Within PET-OMat-S+D3(BJ) (machine-learned potential), trigonal TeS2 (P-3m1) is found to have a volume of 23.9 Å³/atom.
Within rev-vdW-DF2, tetragonal ordered Mg0.5Cd0.5Te (P4/mmm) is found to have a volume of 27.3 Å³/atom.
Experimentally, InNaS2 (R-3m) has a volume of 20.76 Å³/atom (diffraction). Within r²SCAN, tetragonal InNaS2 (I-42d) is found to have a volume of 26.5 Å³/atom.
Within optB86b-vdW, orthorhombic SnPb2Se3 (Imm2) is found to have a volume of 28.5 Å³/atom.